| Compound | Symmetry | System | Theory | Calculated band gap [eV] | experimental value |
|---|---|---|---|---|---|
| Sn3Se2Te(100) slab | Immm, #71 | 8.7 Å slab | HSE06 | 0.9 | - |
| corundum-type In2O3(0001) slab | R-3c, #167 | 4.9 Å slab | PBE0@PBE | 3.3 | bulk In2O3 (corundum (α), R-3c): optical gap = 3.7 eV |
| Sn2PbGe5Te2Se6 | Cm | - | HSE06 | 1.1 | - |
| TiTa2(0001) slab | P-3m1, #164 | 8.5 Å slab | vdW-DF2 | 0.0 | - |
| WMoSe4 | C2/m, #12 | - | HSE06@PBE | 1.2 | Mo0.5W0.5Se2 (monolayer, P63/mmc): optical gap = 1.63 eV (monolayer, 12 K, photoluminescence) |
| cotunnite-type CaF2(010) slab | - | 7.1 Å slab | PBE | 6.6 | bulk CaF2 (fluorite, Fm-3m): band gap = 12.0 eV |
| PbSnSTe(11-20) slab | R3m, #160 | 6.5 Å slab | HSE06 | 0.7 | - |
| InAlO3 | Cm | - | PBE0@PBE | 4.1 | - |
| Cd3Mg3Zn2S5Se3 | Cm | - | mBJ | 2.9 | - |
| D019 Ti3Sn | P63/mmc | - | LDA | 0.0 | - |
| NbPS | Immm | (001) surface, 6.0 Å film | PBE | 0.0 | bulk NbPS (Immm): band gap = 0 eV (a metal, no gap) |
| delta-Pd2Al3 | P-3m1 | - | r²SCAN | 0.0 | - |